| Crystal | Symmetry | System | Method | Remark | Volume [Å³/atom] | lab value |
|---|---|---|---|---|---|---|
| MnIr3 | P2/m | - | SevenNet-l3i5 (machine-learned potential) | - | 13.9 | - |
| BaGa4Si3 | P4/mmm | - | HSE | - | 20.4 | - |
| VTaCO | P-6m2 | - | r²SCAN | - | 11.7 | - |
| YGaAl2N4 | Pmm2 | +3.6% [010] uniaxial strain | GGA-PBEsol | - | 12.3 | - |
| CuAlSnTe4 | I-4 | - | r2SCAN+SOC | - | 31.8 | - |
| MgYAlSi2 | P3m1 | - | PET-OMat-S (machine-learned potential) | - | 21.4 | - |
| BaNb2O6 | C2/m | - | HSE | - | 15.6 | BaNb2O6 (P21/c): volume = 13.86 Å³/atom (diffraction) |
| Ni2ZnGe | P4/mmm | - | rVV10 | - | 12.6 | - |
| Hf5Cr | P4/mmm | - | r2SCAN+rVV10 | - | 20.5 | - |
| Mg2Cd4SeSTe4 | C2 | - | r²SCAN | - | 28.4 | - |
| 1T-SnSe2 | P-3m1 | - | rVV10 | doubtful: it relaxed to a cell whose proportions differ from the given one's by over 8% | 27.0 | volume = 25.64 Å³/atom (diffraction) |
| Ca2SbN3 | C2/c | - | r²SCAN | - | 15.9 | - |
| MgZnSe2 | I-42d | - | GGA-PBEsol | - | 24.2 | - |
| Zr2Al3 | Fdd2 | - | PET-OMAD-S (machine-learned potential) | - | 18.3 | - |
| HP-Bi2O3 | - | +1.6% biaxial strain parallel to (10-10) | CHGNet 0.3.0 (machine-learned potential) | - | 17.1 | unstrained Bi2O3 (P-421c): volume = 16.91 Å³/atom (diffraction) |
| Mg2CdHgZnS5 | Cm | - | HSE | - | 23.2 | - |